Simulation summary

Q: What does LDA give for a (110) slab of WAs (I4_1md, no. 109) (3.5-Å-thick slab)?
A: The ⟨d_NN⟩ is 2.470 Å, the separation of the film's two opposite outermost atomic planes is 3.036 Å and the minimum distance between any two atoms is 2.448 Å.

Task: estimate the PBEsol result for Ba substituting for Sr in SrCaTi2O6 (I-42m) (1 in 4) (remark: doubtful: it includes the strain energy of another functional's geometry).
Answer: substitution energy E_sub 0.41 eV

Task: estimate the r2SCAN result for a (10-10) slab of TiHf2C3 (P-3m1, no. 164) (8.3-Å-thick slab) (remark: doubtful: it includes the strain energy of another functional's geometry).
Answer: surface energy γ 4.18 J m-2

Task: estimate the PBE result for a N-on-O substitution (next to 1 Hf and 2 Ti) in hafnium titanate (HfTiO4) (Cm, no. 8) (with 4.17% nitrogen).
Answer: calculated maximum gap around the Fermi energy 1.750 eV and calculated HOMO-LUMO gap 0.714 eV
When HfTiO4 (orthorhombic, Pbcn) is measured, the optical gap is 3.42 eV (nanostructure, nanocrystalline sputtered film, allowed indirect transition, optical transmission).

Task: estimate the rev-vdW-DF2 result for a sheet of orthorhombic GeS (Pnma) (3 layers).
Answer: hole effective mass (harmonic mean over directions) 1.868 mₑ

Task: estimate the vdW-DF result for a N-on-O substitution in magnesium manganese(III) oxide (MgMn2O4) (I4_1/a, no. 88) (with 12.5% nitrogen) (remark: not the ground state; doubtful: the cell's symmetry or starting geometry may have kept it from a lower structure).
Answer: maximum local spin moment 3.580 Bohr magnetons

Task: estimate the PBEsol result for Al2GaBSb4 (P3m1, no. 156).
Answer: lattice parameter along the a axis 4.168 Å and unit-cell parameter c 13.94 Å

Task: estimate the PBE result for a neutral Zr interstitial in ZrTi3O8 (Pm) (24-atom cell, from the pure elements).
Answer: ΔE_f 0.98 eV

Q: What does PBEsol give for a (11-20) slab of AlIn2Sb3 (P3m1, no. 156) (6.8-Å-thick slab)?
A: The surface energy γ is 0.49 J m-2.

Task: estimate the MACE-MPA-0 (machine-learned potential) result for a neutral Sr-on-Ca antisite defect (14-fold site) in Ca2Sr2Sb2O (Imm2, no. 44) (vs. pure elements, 35 atoms/cell).
Answer: ΔE_f 0.32 eV

Q: What does PBE+D3 give for a Sb-on-Si substitution in SiGe2N4 (P2_1/m, no. 11) (site fraction 1/4) (remark: doubtful)?
A: The net spin magnetisation per cell is 0.500 Bohr magnetons and the maximum local spin moment is 0.145 Bohr magnetons.

Task: estimate the PBE result for a Ga-on-Sn substitution in SnInO3Br (Pmmm, no. 47) (site fraction 1/4) (remark: doubtful: it includes the strain energy of another functional's geometry).
Answer: substitution energy E_sub 1.13 eV

Task: estimate the RPBE result for a (11-20) slab of CuCo (P-6m2, no. 187) (6.1-Å-thick slab).
Answer: magnetization M 0.84 μB per atom

Q: What does PBEsol give for a Ga-on-Ge substitution (next to 1 Mo, 5 Si and 4 W) in MoWGe2Si2 (P4mm, no. 99) (with 25% gallium)?
A: The electronic density of states near the Fermi level (within about 0.4 eV) is 0.251 states/eV per atom.

Task: estimate the PBEsol result for a (001) slab of iron diantimonide (FeSb2) (Pnnm, no. 58) (4.7-Å-thick slab) (remark: doubtful).
Answer: surface energy γ 1.12 J m-2

Q: What does r2SCAN give for the (100) surface of Mg5Se2Te3 (C2/m) (9.2 Å film)?
A: The ionization energy is 5.43 eV.

Task: estimate the SevenNet-l3i5 (machine-learned potential) result for GaInO3 (R-3, no. 148).
Answer: mean atomic volume 11.6 A^3/atom
In experiments on GaInO3 (P63/mmc), the volume is 11.42 Å³/atom (diffraction).

Task: estimate the PBE result for a Bi-on-Ge substitution in GeHfO4 (P6_3mc, no. 186) (site fraction 1/6).
Answer: calculated maximum gap around the Fermi energy 3.284 eV and calculated HOMO-LUMO gap 0.481 eV

Q: What does RPBE give for a neutral Ta-on-Si antisite defect (next to 3 Nb, 9 Si and 2 Ta) in NbTa2Si6 (C222, no. 21) (36-atom host supercell)?
A: The electronic density of states near the Fermi level (within about 0.4 eV) is 0.332 states/eV per atom.

Task: estimate the WC result for a (010) slab of palladium disulfide (PdS2) (Pbca, no. 61) (8.4-Å-thick slab).
Answer: electronic density of states near the Fermi level (within about 0.2 eV) 0.438 states/eV per atom

Q: What does PBEsol give for a (100) slab of AlGaSb2 (P-4m2, no. 115) (15.2-Å-thick slab)?
A: The ionization energy is 4.66 eV.

Task: estimate the r2SCAN result for K3NaTe2O6 (P-3).
Answer: calculated density 3.719 g/cm^3, ⟨d_NN⟩ 2.145 Å, lattice parameter along the a axis 6.116 Å, unit-cell parameter c 6.775 Å, mean nearest-neighbour (NN) distance of potassium for a coordination number of 6 2.813 Å and mean nearest-neighbour (NN) distance of sodium for a coordination number of 6 2.588 Å

Q: What does HSE06@PBE give for a (10-10) slab of hexagonal cadmium(II) telluride (16.2-Å-thick slab)?
A: The electron affinity is 4.01 eV.
In the lab, CdTe (F-43m) shows an electron affinity of 4.28 eV.

Task: estimate the PBEsol result for a Cd-on-In substitution (next to 2 As and 2 Sb) in Al2In2AsSb3 (Pmm2, no. 25) (site fraction 1/8).
Answer: lattice parameter along the a axis 4.334 Å, lattice constant b 4.412 Å, unit-cell parameter c 12.56 Å, mean distance between the dopant and its 4 nearest neighbours 2.710 Å and volume change per atom -0.372 %

Task: estimate the LDA result for a 2D form of TiZrHf2S8 (P2/m, no. 10) (3-layer slab).
Answer: electron affinity 5.86 eV

Q: What does PBE give for a neutral Hf vacancy (site 1 of 2) in Hf3TiC4 (R-3m) (32-atom cell)?
A: The average outward breathing displacement of the defect's nearest neighbours is 0.079 Å and the largest host-atom relaxation distance is 0.087 Å.

Q: What does PBE give for a sheet of WMoO4 (Cm) (2 layers)?
A: The calculated minimum vertical band gap is 1.579 eV.

Task: estimate the MS2 result for the (111) surface of purple plague (AuAl2) (Fm-3m) (6.9 Å film) (remark: doubtful: it includes the strain energy of another functional's geometry).
Answer: surface energy γ 1.24 J m-2

Task: estimate the PBEsol result for a (010) slab of TiSc2SiO7 (Cm, no. 8) (13.1-Å-thick slab).
Answer: ionization energy 6.17 eV

Q: What does PBEsol give for TiHfSrBaO6 (F-43m, no. 216)?
A: The calculated bandgap is 2.47 eV.

Task: estimate the r2SCAN result for a (11-20) slab of NiPdSi4 (R-3m, no. 166) (5.9-Å-thick slab).
Answer: electron work function 5.07 eV

Task: estimate the rev-vdW-DF2 result for GeTiO3 (R-3, no. 148).
Answer: E_form -2.47 eV atom⁻¹